At the DFT (PBE) level, Pt (platinum) (Fm-3m) shows a density of electronic states g(E) within roughly 0.2 eV on either side of the Fermi level of 1.890 states/eV per atom, an average vF of 4.130 10⁵ m/s, a modulus of rigidity (Hill average) of 65.29 GPa, a VRH-averaged elastic modulus E of 180.3 GPa, an elastic modulus C11 of 316.4 GPa and an elastic modulus C12 of 219.4 GPa. Experiment gives it a shear modulus of 61 GPa (polycrystal, 291 K, pure, cast), a Young's modulus of 168 GPa (293 K), a C11 of 346.7 GPa (single crystal, 300 K) and a C12 of 251 GPa (cubic, single crystal, 298 K).
At the PBE+U level, CsNa7Co2O6 (C2/m) shows a lattice parameter along the a axis of 10.98 angstrom, a b of 4.451 angstrom, a c-axis lattice parameter of 10.84 angstrom and a conventional unit cell angle β of 90.30 °.
At the HSE06@PBE level, Ga₃AlSb₄ (Pmm2) (+1.5% strain applied along the [010] axis) shows a computed direct band gap of 0.838 eV.
At the PBE+D3(BJ) level, Ga₈Se₅S₃ (Cm) shows a computed band-gap energy of 1.04 eV.
At the PET-MAD-S 1.6 (machine-learned potential) level, V4Au5 (I4/mmm) shows a K0 of 155 GPa.
According to DFT (r2SCAN), Zn6PAs3 (R-3m) has a ΔHf of -0.05 eV atom⁻¹.
At the DFT (PBEsol) level, vacancy-ordered double perovskite cesium titanium(IV) chloride shows a lattice parameter along the a axis of 10.18 angstrom, a mass per unit volume of 3.317 g/cm^3, a mean nearest-neighbour (NN) spacing of 2.621 angstrom, a shortest Cl–neighbor distance in the first coordination shell of 2.340 angstrom and a largest Cl–ligand distance in the first coordination shell of 2.340 angstrom. Experimentally, Cs2TiCl6 (Fm-3m) has a = 10.24 Å and a density of 3.28 g/cm³ (298 K).
At the vdW-DF-cx level, SrFe₂P₄O₁₄ (P-1) (-3% (001) biaxial strain) (remark: not the ground state) shows a largest local spin magnetic moment μ_spin of 4.094 μB.
According to rigid-ion Morse (force field), zinc orthosilicate-II (-2% (001) biaxial strain) has a strain energy per atom of 2.509 meV/atom and a ⟨σ∥⟩ (tension positive) of -1.649 GPa.
At the HSEsol level, cubic perovskite lead hafnium oxide (optimization started from an orthorhombic Pmmm cell) shows a computed band-gap energy of 3.44 eV. When PbHfO3 (perovskite, Pbam) is measured, the band gap is 3.4 eV (optical measurement).
At the HSE06@PBE level, a two-dimensional structure of H₂CdO₂ (biaxial strain ε∥ = +1%) shows a computed band-gap energy of 3.88 eV.
According to DFT (PBEsol), VWSSe3 (P3m1) (on the lattice of NbWSSe3) has a density of electronic states g(E) within roughly 0.2 eV on either side of the Fermi level of 0.344 states/eV per atom, a spin polarization near the Fermi level of -49.42 % and a largest local spin magnetic moment μ_spin of 0.724 μB.
At the PET-MAD-S 1.6 (machine-learned potential) level, K₂RbBiF₆ (Fm-3m) shows a volume per atom of 22.7 Å3/atom.
At the DFT (PBEsol) level, Pt₃NiGeSi₃ (Pm) shows a ΔHf of -0.64 eV atom⁻¹.
At the MACE-MPA-0 (machine-learned potential) level, K2BiSbO6 (R3) (-3% biaxial strain in the (10-10) plane) shows a volume per atom of 16.2 Å3/atom.
According to DFT (PBE), CuPt-ordered InGaSb₂ (-2.25% (0001) biaxial strain, out-of-plane dimension fixed) has a softest optical mode frequency at q = 0 (negative if unstable) of 32.29 1/cm.